Simulation summary

BaAgPO$_{4}$ in No. 113
functional: vdW-DF-C09
remark: doubtful: it relaxed to a cell whose proportions differ from the given one's by over 8%
directionally averaged hole effective mass (harmonic mean): 8.890 m_0
energy relative to the I-4 ordering: 58.45 meV per atom

HfTiNi$_{2}$Si$_{2}$ in No. 160
functional: DD-r2SCANH
computed bandgap energy: 1.01 eV

Ba$_{2}$LaTaO$_{6}$ in No. 148, at 6 GPa
functional: r2SCAN
electron effective mass m*: 0.84 m_0

cesium hexafluoroiridate(IV) in No. 225, +2% biaxial strain in the (111) plane
functional: PBEsol
average volume per atom: 20.5 Å3/atom
experiment: unstrained Cs2IrF6 (P-3m1): volume = 18.78 Å³/atom (296 K, diffraction)